Computed values

Compound, Space group, Theory, Result, measured
rhombohedral Pd3Pt3Pb14, "R3m, no. 160", DFT (r2SCAN), crystal density 12.44 g/cc; average distance from each atom to its closest neighbor 2.929 angstrom; a 14.21 angstrom; length of lattice vector c 8.717 angstrom; average bond length from Pt to its 9 closest atoms 2.987 angstrom; average bond length from Pd to its 9 closest atoms 2.985 angstrom, -
Al5InPAs5, R3, hybrid DFT (HSE06), crystal density 3.899 g/cc; average distance from each atom to its closest neighbor 2.433 angstrom; a 6.973 angstrom; length of lattice vector c 19.89 angstrom; average bond length from In to its 4 closest atoms 2.592 angstrom; average bond length from Al to its 4 closest atoms 2.450 angstrom, -
tetragonal BeHg4S5, "I-4, no. 82", hybrid DFT (HSE06), crystal density 6.997 g/cc; average distance from each atom to its closest neighbor 2.341 angstrom; a 8.981 angstrom; length of lattice vector c 5.717 angstrom; average bond length from Hg to its 4 closest atoms 2.564 angstrom, -
tetragonal ordered Hf0.5Ti0.5MnCu4Ga2, "I4/mmm, no. 139", DFT (r2SCAN), crystal density 8.637 g/cc; average distance from each atom to its closest neighbor 2.572 angstrom; a 6.000 angstrom; length of lattice vector c 12.00 angstrom; average bond length from Ti to its 14 closest atoms 2.766 angstrom; average bond length from Hf to its 14 closest atoms 2.806 angstrom, -
monoclinic YScAsTe, "Cm, no. 8", DFT (r2SCAN), crystal density 5.579 g/cc; average distance from each atom to its closest neighbor 2.819 angstrom; a 7.089 angstrom; unit cell dimension b 12.30 angstrom; length of lattice vector c 7.274 angstrom; lattice parameter β (conventional cell) 108.7 °, -
triclinic Mg2Hg4S2Te3Se, "P1, no. 1", hybrid DFT (HSE06), crystal density 6.326 g/cc; average distance from each atom to its closest neighbor 2.592 angstrom; a 7.596 angstrom; unit cell dimension b 7.597 angstrom; length of lattice vector c 7.605 angstrom; average bond length from Te to its 4 closest atoms 2.806 angstrom, -
monoclinic Ta3NbC5, "Cm, no. 8", DFT (r2SCAN), crystal density 10.60 g/cc; average distance from each atom to its closest neighbor 2.153 angstrom; a 9.973 angstrom; unit cell dimension b 4.378 angstrom; length of lattice vector c 7.052 angstrom; lattice parameter β (conventional cell) 134.9 °, -
orthorhombic TiSiGe, "Fdd2, no. 43", DFT (r2SCAN), crystal density 5.518 g/cc; average distance from each atom to its closest neighbor 2.577 angstrom; a 4.910 angstrom; unit cell dimension b 8.635 angstrom; length of lattice vector c 8.436 angstrom; average bond length from Si to its 10 closest atoms 2.725 angstrom, -
Fe2RuB3, R32, DFT (r2SCAN), crystal density 7.744 g/cc; average distance from each atom to its closest neighbor 2.042 angstrom; a 4.711 angstrom; length of lattice vector c 8.207 angstrom; average bond length from Ru to its 6 closest atoms 2.111 angstrom; average bond length from Fe to its 6 closest atoms 2.070 angstrom, -
rhombohedral Y2VRh3, "R-3m, no. 166", DFT (r2SCAN), crystal density 8.415 g/cc; average distance from each atom to its closest neighbor 2.658 angstrom; a 5.587 angstrom; length of lattice vector c 11.77 angstrom; average bond length from Rh to its 12 closest atoms 2.897 angstrom, -
tetragonal CaMgW2O8, "I-4, no. 82", DFT (r2SCAN), crystal density 6.456 g/cc; average distance from each atom to its closest neighbor 1.894 angstrom; a 5.124 angstrom; length of lattice vector c 10.97 angstrom; average bond length from Ca to its 8 closest atoms 2.399 angstrom; average bond length from Mg to its 8 closest atoms 2.316 angstrom, -
Pb4S7O, R3, DFT (r2SCAN), crystal density 5.738 g/cc; average distance from each atom to its closest neighbor 2.234 angstrom; a 9.121 angstrom; length of lattice vector c 12.88 angstrom; average bond length from O to its 3 closest atoms 2.302 angstrom; average bond length from S to its 3 closest atoms 2.655 angstrom, -
FeGa3, P42/mnm, DFT (PBEsol), crystal density 7.146 g/cc; average distance from each atom to its closest neighbor 2.349 angstrom; a 6.175 angstrom; length of lattice vector c 6.460 angstrom; average bond length from Fe to its 9 closest atoms 2.439 angstrom, "a = 6.266, c = 6.559 Å (Guinier X-ray powder diffraction)"
monoclinic V7CrC4O4, "Cm, no. 8", DFT (PBEsol), crystal density 6.037 g/cc; average distance from each atom to its closest neighbor 2.007 angstrom; a 20.13 angstrom; unit cell dimension b 2.907 angstrom; length of lattice vector c 5.046 angstrom; lattice parameter β (conventional cell) 104.1 °, -
ZrRuIrRh, Pmmm, DFT (r2SCAN), crystal density 13.19 g/cc; average distance from each atom to its closest neighbor 2.774 angstrom; average bond length from Ir to its 12 closest atoms 2.789 angstrom; average bond length from Rh to its 12 closest atoms 2.789 angstrom, -
Hf7TiRu2, P1, DFT (r2SCAN), crystal density 12.81 g/cc; average distance from each atom to its closest neighbor 2.746 angstrom; a 5.663 angstrom; unit cell dimension b 5.749 angstrom; length of lattice vector c 6.500 angstrom; average bond length from Ti to its 14 closest atoms 3.143 angstrom, -
rhombohedral CuPd4O8, "R3m, no. 160", DFT (PBEsol), crystal density 6.466 g/cc; average distance from each atom to its closest neighbor 2.009 angstrom; a 6.098 angstrom; length of lattice vector c 14.77 angstrom; average bond length from Cu to its 4 closest atoms 2.009 angstrom; average bond length from Pd to its 4 closest atoms 2.030 angstrom, -
orthorhombic YTiCu6, "Pmm2, no. 25", DFT (r2SCAN), crystal density 7.491 g/cc; average distance from each atom to its closest neighbor 2.537 angstrom; a 4.288 angstrom; unit cell dimension b 5.842 angstrom; length of lattice vector c 4.585 angstrom; average bond length from Cu to its 12 closest atoms 2.737 angstrom, -
monoclinic CsNa2I3, "C2/m, no. 12", DFT (r2SCAN), crystal density 3.806 g/cc; average distance from each atom to its closest neighbor 3.364 angstrom; average bond length from Na to its 6 closest atoms 3.285 angstrom, -
monoclinic ordered ZnGa2Se2.5S1.5, "Pm, no. 6", rev-vdW-DF2, crystal density 4.765 g/cc; average distance from each atom to its closest neighbor 2.394 angstrom; a 6.613 angstrom; unit cell dimension b 3.819 angstrom; length of lattice vector c 12.63 angstrom; lattice parameter β (conventional cell) 100.3 °, -
Nb3VN5, Cm, DFT (r2SCAN), crystal density 6.825 g/cc; average distance from each atom to its closest neighbor 2.056 angstrom; a 9.594 angstrom; unit cell dimension b 4.218 angstrom; length of lattice vector c 6.774 angstrom; lattice parameter β (conventional cell) 134.8 °, -
La2YScO6, R3, hybrid DFT (HSE06), crystal density 5.580 g/cc; average distance from each atom to its closest neighbor 2.198 angstrom; a 5.834 angstrom; length of lattice vector c 15.38 angstrom; average bond length from Y to its 6 closest atoms 2.283 angstrom; average bond length from Sc to its 6 closest atoms 2.154 angstrom, -
hexagonal CsLiMoO4, "P63, no. 173", hybrid DFT (HSE06), crystal density 3.606 g/cc; average distance from each atom to its closest neighbor 1.976 angstrom; a 5.733 angstrom; length of lattice vector c 9.701 angstrom; average bond length from Cs to its 3 closest atoms 3.099 angstrom, -
monoclinic In4Al4N2As3P3, "Cm, no. 8", DFT (r2SCAN), crystal density 4.541 g/cc; average distance from each atom to its closest neighbor 2.237 angstrom; a 13.37 angstrom; unit cell dimension b 7.876 angstrom; length of lattice vector c 7.775 angstrom; lattice parameter β (conventional cell) 125.4 °, -